DFT results

F2Na2O5U2 (#139) was studied in r²SCAN+U, where its volume equals 17 Å³ per atom.
AsMg2Pd8 (#123) was studied in r²SCAN, where its volume equals 16 Å³ per atom.
Within r²SCAN, Mg8SnZn2 (#12) is found to have a volume of 21 Å³ per atom.
Within r²SCAN, InRh4Zn3 (#166) is found to have a volume of 14 Å³ per atom.
Within r²SCAN, La2MgNi4Sb3 (P-4m2) is found to have a volume of 20 Å³ per atom.
CuFrNpTe3 (#63) was studied in r²SCAN+rVV10, where its volume equals 35 Å³ per atom.
La6SbO12 (R-3) was studied in r²SCAN, where its volume equals 16 Å³ per atom.
Within r²SCAN, WCr4Al (F-43m) is found to have a volume of 13 Å³ per atom.
CdF8Pb2Sr (#47) was studied in r²SCAN, where its volume equals 16 Å³ per atom.
TaW3 (Cmcm) was studied in r²SCAN, where its volume equals 16 Å³ per atom.
CrFe3Rh4 (#123) was studied in r²SCAN, where its volume equals 14 Å³ per atom.
Cs6O2Te (P31m) was studied in r²SCAN+rVV10, where its volume equals 41 Å³ per atom.
Within r²SCAN, Ca5P6Sn2 (#55) is found to have a volume of 24 Å³ per atom.
CFe3W3 (#227) was studied in r²SCAN, where its volume equals 12 Å³ per atom.
Within r²SCAN, CoLa2Ni2 (#12) is found to have a volume of 21 Å³ per atom.
When Cl6Cu9O14Se4 (C2/m) is measured, the volume is 16.08 Å³/atom (diffraction). Within r²SCAN, chloromenite (Cl6Cu9O14Se4) is found to have a volume of 16 Å³ per atom.